First-principles data

LDA gives Ca₃Mg (space group Pm-3m) a formation energy of -0.04 eV per atom. r²SCAN predicts that Hf3ScCo2 (space group Fmm2) has a density of 10.77 g/cm³, a mean distance to the nearest neighbour of 2.662 Å, a mean distance from Sc to its 4 nearest neighbours of 2.715 Å and a mean distance from Hf to its 4 nearest neighbours of 2.665 Å. PBEsol gives cubic perovskite BaSiO₃ (remark: without LO-TO splitting) a highest zone-center phonon frequency of 511 cm⁻¹. r²SCAN gives EuOH (space group R-3m) ((0001)-plane biaxial strain: -4.5%, cell clamped out of plane) a largest spin moment on one atom of 6.022 μB, an energy relative to the unstrained cell of 51.81 meV/atom and a mean in-plane stress, positive in tension of -15.19 GPa. PBEsol predicts that Ga₃Al₂As₄Sb (space group Imm2) has a volume of 23.9 Å³ per atom. r²SCAN gives Hf₄ON (space group Cmmm) a formation energy of -1.58 eV per atom. PET-MAD-S 1.6 (machine-learned potential) predicts that Cd3SnS2Te2 (space group P3m1) (at 6 GPa) has a volume of 28.1 Å³ per atom. PBEsol gives AgAuIn2Te4 (space group Fmm2) a longitudinal speed of sound in a polycrystal of 1.964 km/s, a transverse speed of sound in a polycrystal of 0.954 km/s and an elastic Debye temperature of 99.31 K. WC predicts that BaSrTiS4 (space group P21/m) has a calculated band gap of 2.16 eV. TASK gives wurtzite ZnS (at 6 GPa) a calculated band gap of 4.22 eV. Experiment gives ZnS (2H, P63mc) at ambient pressure a band gap of 3.91 eV (2 K, gap at Gamma). GLLB-SC gives Ag2CdSiS4 (space group Pmn21) (+3.6% shear strain between [010] and [100]) a calculated smallest direct gap of 2.386 eV. In experiments on unstrained Ag2CdSiS4 (Pmn21), the band gap is 2.56 eV (powder, diffuse reflectance). SevenNet-0 (machine-learned potential) gives Rb₂BiOF₅ (space group I4mm) a volume of 21.5 Å³ per atom. EV93 gives SrLa₂O₂F₄ (space group I4/mmm) a mean electronic relative permittivity of 3.335, a long-wavelength refractive index (mean over directions) of 1.826 and a birefringence (extraordinary less ordinary index) of -0.052. PBEsol predicts that BaMgAg (space group P-6m2) has a bulk modulus of 27 GPa. PBEsol gives KLaS₂ (space group R-3m) a static dielectric constant of 12.6. LDA predicts that Au₃TaTe₄ (space group P-43m) (remark: doubtful: it includes the strain energy of another functional's geometry) has a formation energy of -0.09 eV per atom.